When lithium bromide (LiBr) [F-43m] is calculated with RPBE, the arithmetic mean of the Voigt and Reuss shear moduli is 7.27 GPa, the aggregate Young's modulus Y (VRH) is 19.19 GPa, the energy relative to the rock-salt phase is -65.69 meV/atom, the Poisson's ratio (Hill) is 0.320 and the polycrystalline longitudinal sound velocity is 3.233 km/s. In the lab, LiBr (Fm-3m) shows a Poisson's ratio of 0.256 (298 K, isotropic value quoted from compiled elastic data). In the lab, LiBr (NaCl structure, Fm-3m) shows a shear modulus of 15.02 GPa (polycrystal, 298 K, Voigt-Reuss-Hill average of single-crystal constants, from single-crystal elastic constants) and a Young's modulus of 37.67 GPa (polycrystal, 298 K, Voigt-Reuss-Hill average of single-crystal constants, from single-crystal elastic constants). In the lab, LiBr (rock salt, Fm-3m) shows a longitudinal speed of sound of 3.624 km/s (295 K, Hill average of single-crystal elastic constants, ultrasonic pulse). We ran EAM (force field) on Ni3Au [Pm-3m] and found that its arithmetic mean of the Voigt and Reuss shear moduli is 49.66 GPa, its aggregate Young's modulus Y (VRH) is 133.8 GPa, its elastic tensor component C11 is 182.9 GPa, its elastic tensor component C12 is 127.2 GPa, its elastic tensor component C44 is 73.11 GPa and its Poisson's ratio (Hill) is 0.347.